Computed values

Calculations on InAlN2 [P3m1] with GW (G₀W₀@PBE) yield a calculated smallest direct gap of 1.705 eV. Experiment gives Al0.5In0.5N (alloy, wurtzite, P63mc) an optical gap of 2.56 eV (film, sputtered on sapphire, degenerate n-type 10^20-10^21 cm-3, Burstein-Moss shifted).
Calculations on Na2CaSnO4 [C2/m] (-1.6% biaxial strain in the (010) plane) with HSE06@PBE yield a calculated smallest direct gap of 3.918 eV.
With HSE06@PBE, we obtain for gamma-gallium selenide a calculated smallest direct gap of 1.396 eV. When GaSe (R3m) is measured, the band gap is 2.0 eV.
Calculations on cubic strontium titanate with HSEsol yield a calculated smallest direct gap of 3.680 eV. Measurements on it find a smallest direct gap of 3.75 eV (cubic perovskite, Γ-Γ).
With HSE06 hybrid DFT, we obtain for InCdS2Cl [No. 10] a calculated smallest direct gap of 1.813 eV.
Calculations on the cadmium zinc oxide CdZn3O4 [No. 6] with HSE06@PBE yield a calculated smallest direct gap of 1.955 eV. Experiment gives CdZn3O4 (alloy, P63mc) a band gap of 2.46 eV (film, near-band-edge luminescence).
Calculations on tetragonal SrZrO3 [I4/mcm] with HSE06 hybrid DFT yield a calculated smallest direct gap of 5.228 eV.
With DFT (PBE), we obtain for the sodium lithium niobium oxide NaLiNb2O6 [No. 146] (+3% biaxial strain in the (11-20) plane) a calculated smallest direct gap of 3.900 eV.
With rev-vdW-DF2, we obtain for Ge2Si [No. 31] a calculated smallest direct gap of 0.616 eV.
With HSEsol, we obtain for a two-dimensional structure of In2BiSbTe6 a calculated smallest direct gap of 0.418 eV.
With PW91, we obtain for cubic barium stannate a calculated smallest direct gap of 0.898 eV. As measured, it has a smallest direct gap of 3.1 eV (cubic perovskite, single crystal, optical transmission).
Calculations on antifluorite dimagnesium carbide with WC+SOC yield a calculated smallest direct gap of 1.521 eV.
Calculations on cubic BaZrO3 [Pm-3m] with HSE06@PBE yield a calculated smallest direct gap of 5.329 eV. In experiments on it, the smallest direct gap is 5.3 eV (cubic perovskite, Gamma-Gamma).
Calculations on B3NP2 [Imm2] (+3% biaxial strain in the (100) plane) with HSE06@PBE yield a calculated smallest direct gap of 1.614 eV.
Calculations on InAl3P2As2 [Pmm2] (+1.6% uniaxial strain along [100]) with GLLB-SC yield a calculated smallest direct gap of 2.452 eV.
With HSE03, we obtain for Bi3SbTe6 [No. 160] (-1.5% biaxial strain in the (0001) plane) a calculated smallest direct gap of 0.668 eV.
With GW (G₀W₀@PBE), we obtain for lead metastannate [No. 38] a calculated smallest direct gap of 3.024 eV. As measured, PbSnO3 (Fd-3m) has a band gap of 2.8 eV (powder, UV-vis diffuse reflectance).
With r2SCAN+D3(BJ), we obtain for In8Se7S [Pm] a calculated smallest direct gap of 0.877 eV.
Calculations on the Ca-Mg-Bi compound CaMg2Bi2 [No. 164] (-1% uniaxial strain along [1-100]) with GW (G₀W₀@PBEsol) yield a calculated smallest direct gap of 1.085 eV.
With HSEsol, we obtain for the silver tantalum oxide AgTa3O8 [No. 59] a calculated smallest direct gap of 2.850 eV.
Calculations on the scandium aluminum indium oxide ScAlIn2O6 [No. 146] with r2SCAN meta-GGA yield a calculated smallest direct gap of 3.226 eV.
With GW (G₀W₀@PBE), we obtain for zinc-blende AlAs [F-43m] (+1.5% biaxial strain in the (001) plane) a calculated smallest direct gap of 2.480 eV. Measurements on unstrained AlAs (F-43m) find a smallest direct gap of 3.13 eV (Gamma-Gamma).
Calculations on alpha-beryllium sulfate with LAK yield a calculated smallest direct gap of 8.004 eV.
With DFT (PBE), we obtain for TiSiC2 [No. 160] a calculated smallest direct gap of 1.396 eV.
With r2SCAN meta-GGA, we obtain for wurtzite cadmium selenide a calculated smallest direct gap of 1.083 eV. In experiments on CdSe (P63mc), the band gap is 1.73 eV (bulk).
Calculations on TiGeO4 [No. 65] with HSEsol yield a calculated smallest direct gap of 2.838 eV.
With HSE06@PBE, we obtain for Li3Te4TaO12 [No. 1] a calculated smallest direct gap of 4.394 eV.
With LDA+SOC, we obtain for half-Heusler FeTaSb [No. 216] a calculated smallest direct gap of 1.412 eV.
With HSEsol, we obtain for lead selenide [No. 63] a calculated smallest direct gap of 1.333 eV. As measured, PbSe (rocksalt, Fm-3m) has a smallest direct gap of 0.29 eV (300 K, direct).
Calculations on CdZnS2 [P3m1] with GLLB-SC yield a calculated smallest direct gap of 2.550 eV.
With DFT (PBEsol), we obtain for the magnesium aluminum tin oxide MgAl2SnO6 [No. 155] a calculated smallest direct gap of 1.567 eV.
With GW (G₀W₀@PBE), we obtain for silicon carbide [No. 156] (+1% uniaxial strain along [0001]) a calculated smallest direct gap of 3.801 eV. Experiment gives unstrained SiC (cubic, F-43m) a smallest direct gap of 6.0 eV (300 K).